First-principles data

Calculations on BaSO<sub>4</sub> (barium sulfate) [I4/mmm] with HSE06 yield a volume of 48 Å³ per atom. Experimentally, BaSO4 (Pnma) has a volume of 14.45 Å³/atom (diffraction).
Calculations on Na2BeC4 [I-42d] with PBEsol yield a volume of 17 Å³ per atom.
Calculations on CsPb<sub>2</sub>I<sub>5</sub> (cesium lead iodide) [Cmmm] with r2SCAN+rVV10 yield a volume of 46 Å³ per atom.
With r2SCAN, we obtain for Tb2Rh3Cu [R-3m] a volume of 17 Å³ per atom.
With PBE, we obtain for Nb2CS MAX phase [P63/mmc] a volume of 14 Å³ per atom.
With r2SCAN, we obtain for Ca3Pt11B4 [P6/mmm] (no spin) a volume of 15 Å³ per atom.
With r2SCAN+D4, we obtain for As4S7 [P1] a volume of 30 Å³ per atom.
With r2SCAN, we obtain for KCuS (potassium copper sulfide) [Pnma] a volume of 30 Å³ per atom.
Calculations on AgTaCl<sub>8</sub> (silver tantalum chloride) [P2/c] with r2SCAN+rVV10 yield a volume of 25 Å³ per atom.
Calculations on LiCrTaO<sub>4</sub> (lithium chromium tantalum oxide) [Imma] with r2SCAN yield a volume of 12 Å³ per atom.
With PBE, we obtain for Ba3MgTe4 [I-43m] a volume of 37 Å³ per atom.
With r2SCAN+rVV10, we obtain for LaTiF<sub>7</sub> (lanthanum titanium fluoride) [Pmmn] a volume of 13 Å³ per atom.